Calculated properties

| formula | symmetry | case | expt. | theory | remark | largest spin moment on one atom [μB] |
|---|---|---|---|---|---|---|
| Rb2MnS2 | Ibam | - | - | LDA+U | - | 4.443 |
| K2PdCl4 | P4/mmm | Sr substituting for K, under +0.75% of biaxial strain in the (001) plane, 1 in 8 | - | LAK | - | 0.182 |
| LiCoF4(010) | P2_1/c, No. 14 | d_slab = 9.6 Å | - | WC | not the ground state | 3.060 |
| ordered Hf0.75Zr0.25Se2 | P2/m, No. 10 | neutral hafnium vacancy (site 3 of 3), supercell of 24 atoms | - | DFT-LDA | - | 0.000 |
| TiVO4 | I-4m2 | (100) surface, 7.5 Å film | - | HSE03 | - | 0.777 |
| ScInSi2O7 | C2, No. 5 | neutral lithium interstitial, supercell of 33 atoms | - | DFT (PBE) | doubtful | 0.364 |
| TiCrO4(010) | Cmmm, No. 65 | d_slab = 6.5 Å | - | WC | - | 2.020 |
| GeTi2VO8 | Cmm2 | - | - | DFT (PBE) | - | 0.882 |
| HfVO4 | P21 | (100) surface, 4.8 Å film | - | DFT (PBEsol) | - | 0.612 |
| tolbachite (copper(II) chloride) | - | two-dimensional structure, number of layers: 1 | - | PBE+D3(BJ) | - | 0.499 |
| CrSBr | Pmmn | - | ordered moment = 3.09 μB (orthorhombic FeOCl-type, for Cr, 1.8 K, neutron powder diffraction) | DFT-LDA | - | 3.028 |
| ordered TiCl1.5Br1.5 | Pm, No. 6 | - | - | optB88-vdW | - | 0.000 |